Computed values

Task: estimate the DFT-PBEsol result for rutile TiO2 (P42/mnm) (-2% uniaxial strain along [100]).
Answer: volume 10.3 Å³ per atom
As measured, unstrained TiO2 (P42/mnm) has a volume of 10.38 Å³/atom (diffraction).